Simulation summary

formula, space group, case, theory, remark, result, observed
As4O6, Cmcm, -, r2SCAN+rVV10, -, shear modulus of elasticity 5 GPa; Young's modulus E 11 GPa, "As4O6 (amorphous): shear modulus 4.5 GPa, Young's modulus 11.9 GPa"
Cd2SnO4, Pbam, -, DFT (r2SCAN), -, atomic volume 12.7 Å3/atom, volume 12.51 Å³/atom (diffraction)
(10-11)-oriented WB4 surface, R-3m, -, r2SCAN+rVV10, -, electron work function 5.67 eV, -
AlSi29C29N, P31m, -, DFT (r2SCAN), -, atomic volume 10.3 Å3/atom, -
CsY2Zr2N5, R-3m, -, DFT (r2SCAN), -, computed direct gap Eg^dir 1.74 eV, -
Pd3AsS5, P21/c, (001) surface, DFT (r2SCAN), "on (001), S next to Pd, H to As", "ΔE‡_diss(H2S*, r²SCAN) 0.69 eV; dissociative adsorption barrier of gas-phase H2S (r2SCAN) 0.52 eV; r2SCAN final-state (FS) energy of H2S split into neighbouring adsorbates 0.49 eV; ETS for H2S dissociation in r2SCAN 0.52 eV", -
Ni2Ge, Pnma, "(100) surface, no spin", DFT (r2SCAN), -, electron work function 4.80 eV, -
Zr2OsAl3, P6_3/mmc, -, DFT (r2SCAN), -, heat of formation -0.68 eV/atom, -
(121)-oriented Ta3Ni4Si4 surface, Immm, no spin, DFT (r2SCAN), -, electron work function 4.57 eV, -
LaGaSn, P3m1, -, DFT (r2SCAN), -, crystallographic density Dx 6.68 g/cm³; energy above the lowest-energy combination of other phases -24 meV per atom; crystal binding energy relative to isolated atoms 4.16 eV/atom; density of states at the Fermi level 0.04 per eV per atom, -
(010)-oriented Sb2TeSe2 surface, P2_1/c, -, r2SCAN+rVV10, -, IP 5.16 eV, -
HgBe3Te4, Pmn21, (230) surface, r2SCAN+rVV10, -, specific surface energy 0.41 J/m2, -
Ca2CuAlAs2Se, P2/m, "neutral selenium vacancy defect (VSe), Se-rich", DFT (r2SCAN), -, formation energy E_f 5.02 eV, -
NiZr2N3, P2_1/m, -, DFT (r2SCAN), -, shear modulus of elasticity 66 GPa; Young's modulus E 177 GPa, -
cubic perovskite PrAlO3, -, -, "r2SCAN, with faces that a learned potential relaxed and DFT didn't", -, 5 nm particle formation energy from slabs optimized with a machine learning potential rather than DFT -3.388 eV/atom, -
Zr3Ti4Al13, P4/mmm, -, DFT (r2SCAN), the magnetic order is undecided, max. atomic moment 0.51 μ_B; μ0M 0.04 T; modulus of the electron spin polarization P(EF) 7 %; energy by which FM order is favored over the best competing order 0.0 meV per magnetic atom, -